DFT results

Compound & Space group & System & experimental value & Method & Calculated smallest direct gap [eV] \\
\hline
CuGaO8W2 & P2 & - & - & HSE06 hybrid DFT & 1.368 \\
α-LiAlO2 & R-3m & -0.5% uniaxial strain along [0001] & - & HSE06@PBE & 8.464 \\
BaHf2O6Sr & Cmmm & - & - & DFT-LDA & 3.671 \\
O5Ta2 & Pmm2 & 5 GPa & O5Ta2 (Amm2) at ambient pressure: band gap = 4.0 eV (powder, diffuse reflectance) & HSE06@PBE & 4.495 \\
GeO6Si2 & C2 & - & - & GW (G₀W₀@PBEsol) & 8.036 \\
sphalerite (SZn) & - & +2.4% [111] uniaxial strain & unstrained SZn (β, F-43m): band gap = 3.54 eV (300 K) & GLLB-SC & 3.566 \\
BC2N & Pmm2 & biaxially strained by -2.25% in the (100) plane & - & TASK & 2.304 \\
ScGe2SbSe5 & P3m1 & - & - & DFT-LDA & 0.655 \\
Be3MgO4 & Amm2 & - & - & DFT (PBE) & 5.271 \\
Ga2S3 & R-3c & - & Ga2S3 (monoclinic, Cc): band gap = 3.05 eV (single crystal, 300 K, thermoreflectance) & PBEsol+D3(BJ) & 0.426 \\
GeO8Sn3 & Cmmm & -3% [001] uniaxial strain, lateral dimensions fixed & - & DFT (PBE) & 1.060 \\
AlAs2Ga & P-4m2 & biaxially strained by -1.5% in the (001) plane & - & GW (G₀W₀@PBE) & 1.886 \\